DFT results

DFT (PBE) run on K2NiF4-type Ba2RuO4, +1% uniaxial strain along [100] finished: volume = 15.9 Å³ per atom
DFT (PBEsol) run on Ge5Si3 (#156), -2.4% uniaxial strain along [0001] finished: volume = 21.4 Å³ per atom
DFT (PBE) run on PbZrO3 (P4mm), +3.6% biaxial strain in the (100) plane finished: volume = 15.8 Å³ per atom [experimental value: unstrained PbZrO3 (Pbam): volume 14.25 Å³/atom (300 K, diffraction)]
PET-OMat-S (machine-learned potential) run on GaB5N5P (P3m1) finished: volume = 7.7 Å³ per atom
GFN1-xTB (tight binding) run on Ga3AlAs3Sb (#156), -1.2% biaxial strain in the (10-10) plane finished: volume = 24.2 Å³ per atom
PET-OMAD-S (machine-learned potential) run on LuInGaAlO6 (#8), -1.2% uniaxial strain along [010] finished: volume = 11.0 Å³ per atom
PET-MAD-S 1.6 (machine-learned potential) run on Pt2CuAu (#225) finished: volume = 15.2 Å³ per atom
MACE-MPA-0 (machine-learned potential) run on CuAu-ordered Ga2PAs finished: volume = 22.2 Å³ per atom
DFT (PBE) run on Al3NP2 (#156) finished: volume = 17.2 Å³ per atom
PET-OMat-S (machine-learned potential) run on CaSrTi2O6 (#38), -1% biaxial strain in the (001) plane finished: volume = 12.0 Å³ per atom
DFT (PBEsol) run on V2RuFe (#123) finished: volume = 12.3 Å³ per atom
SevenNet-0 (machine-learned potential) run on Ca3ZnS4 (Pm-3m) finished: volume = 21.9 Å³ per atom